First-principles data

AuI (space group Cmme) / HSE06 / computed direct band gap 2.73 eV
Y₂W₃O₁₂ (space group No. 15) / HSE06 / computed direct band gap 5.32 eV
TlOH·H2O (space group Pc) / HSE06 / computed direct band gap 3.99 eV
Tl₂MoO₄ (space group No. 5) / HSE06 / computed direct band gap 4.30 eV
KZnSb (space group No. 194) / HSE06 / computed direct band gap 1.42 eV
Cs3AsO4 (space group R3m) / HSE06 / computed direct band gap 5.11 eV
Cs2SrV2O7 (space group R-3m) / HSE06 / computed direct band gap 5.14 eV
m-LaNbO₄ / HSE06 / computed direct band gap 5.44 eV [experimental value: band gap 4.35 eV (monoclinic fergusonite, powder, UV-vis diffuse reflectance)]
Mn₃GeTe₄ (space group No. 166) / HSE06 / computed direct band gap 1.64 eV
NaCuTa2N4 (space group P-3m1) / HSE06 / computed direct band gap 2.13 eV / computed Eg^SOC 1.79 eV
Cd2P2Se6 (space group P-31m) / HSE06 / computed direct band gap 2.21 eV
SrMgSbH (space group P3m1) / HSE06 / computed direct band gap 2.87 eV / theoretical density 4.16 g/cc